Calculated properties

Crystal & Symmetry & System & Theory & Remark & Electron affinity (EA) [eV] & lab value \\
\hline
InGaSb2 & P3m1, #156 & (11-20) surface plane, 4.4 Å film & DFT (LDA) & - & 3.85 & - \\
zircon-type ZrSiO4 & - & (110) surface plane, 4.7 Å film & PBE0@PBE & - & 2.82 & - \\
orthorhombic germanium selenide & - & two-dimensional crystal, 3 layers & rev-vdW-DF2 & - & 3.82 & GeSe (Pnma): electron affinity 4.27 eV (ionisation energy less the band gap) \\
SiGe & Amm2, #38 & (010) surface plane, 5.9 Å film, hydrogen-capped & hybrid DFT (HSE06) & - & 2.98 & - \\
MgCrO4 (magnesium chromate) & I4_1/amd, #141 & (110) surface plane, 4.7 Å film & DFT-PBEsol & doubtful & 5.58 & - \\
HfSSe & P3m1, #156 & two-dimensional crystal, 5 layers & PBE+D3(BJ) & doubtful & 5.08 & - \\
InGa3AlP5 & R3m, #160 & (11-20) surface plane, 5.9 Å film & DFT (r2SCAN) & - & 4.87 & - \\
Mg2SnSiN4 & I-4, #82 & (100) surface plane, 4.7 Å film & DFT (LDA) & - & 3.99 & - \\
InGaSSe & P3m1, #156 & two-dimensional crystal, 4 layers & optB88-vdW & doubtful & 4.80 & - \\
GaAlNP & P3m1, #156 & (11-20) surface plane, 5.3 Å film & DFT-PBE & - & 4.45 & - \\
orthorhombic tridymite (SiO2) & C2221 & (110) surface, 13.2 Å film & hybrid DFT (HSE06) & - & 4.40 & SiO2 (amorphous): electron affinity 0.9 eV (298 K) \\
zinc-blende gallium phosphide & F-43m, #216 & (110) surface plane, 11.5 Å film & PBE0@PBE & - & 3.69 & electron affinity 3.74 eV ((110) face, photoemission ionisation energy less the band gap) \\